Computed values

[DFT-PBEsol] LiBS2 [I-42d]: low-frequency dielectric constant = 8.0
[DFT-PBEsol] Sr2GaNbO6 [I4/m]: low-frequency dielectric constant = 30.4
[r²SCAN+D3(BJ)] titanium orthosilicate [#216]: low-frequency dielectric constant = 4.7 [expt.: Ti0.5Si0.5O2 (alloy): static permittivity 23 (sol-gel film calcined at 600 C, 0.5 kHz to 13 MHz, approximate)]
[DFT-PBEsol] YInO3 [Pnma]: low-frequency dielectric constant = 37.3 [expt.: YInO3 (P63cm): static permittivity 10 (295 K, impedance spectroscopy)]
[DFT-PBEsol] RbK3ZnP2 (rubidium potassium zinc phosphide) [#160] (remark: doubtful): low-frequency dielectric constant = 8.6
[DFT-PBEsol] antifluorite Li2Te [Fm-3m]: low-frequency dielectric constant = 8.4
[DFT-PBEsol] Al2PN [Cm]: low-frequency dielectric constant = 12.3
[DFT-PBEsol] GaBN2 [P3m1]: low-frequency dielectric constant = 10.5
[DFT-PBEsol] lithium orthogermanate [#63]: low-frequency dielectric constant = 7.1 [expt.: static permittivity 6.99 (powder, Hakki-Coleman microwave resonator)]
[DFT-PBEsol] Cd4SeS3 [P-43m] (remark: doubtful): low-frequency dielectric constant = 10.6
[DFT-PBEsol] SnGe3Se8 [C2] (remark: doubtful): low-frequency dielectric constant = 12.2
[DFT-PBEsol] barium zirconate [#74]: low-frequency dielectric constant = 54.4 [expt.: BaZrO3 (cubic perovskite, Pm-3m): static permittivity 36 (ceramic, 300 K, dielectric spectroscopy)]
[DFT-PBEsol] Cs2IBr3F2 [#107]: low-frequency dielectric constant = 9.5
[DFT-PBEsol] CsRbLi2Mo2O8 [P3]: low-frequency dielectric constant = 7.0
[DFT-PBEsol] LuYGe2O7 [#5]: low-frequency dielectric constant = 11.2
[DFT-PBEsol] Sr2HfZrO6 (strontium hafnium zirconium oxide) [#87]: low-frequency dielectric constant = 40.7
[DFT-PBEsol] FrInO2 (francium indium oxide) [#122]: low-frequency dielectric constant = 13.5
[DFT-PBEsol] KRb5Br6 (potassium rubidium bromide) [#8]: low-frequency dielectric constant = 5.4
[DFT-PBEsol] La3Ba3AsP2Se3 [#8] (remark: doubtful): low-frequency dielectric constant = 24.1
[SG4] Mg2AlGa3O8 (magnesium aluminum gallium oxide) [#166]: low-frequency dielectric constant = 9.8